ReC4O4Cl (P21/c): theory against experiment

### Volume
| source | value | notes |
|---|---|---|
| r2SCAN+rVV10 | 16.01 Å³/atom | calculated |
| measured | 17.21 Å³/atom | 293 K, diffraction |